First-principles data

PBE run on cubic lutetium dihydride finished: average volume per atom = 10.5 Å³ per atom; vs observed: volume 10.62 Å³/atom (diffraction)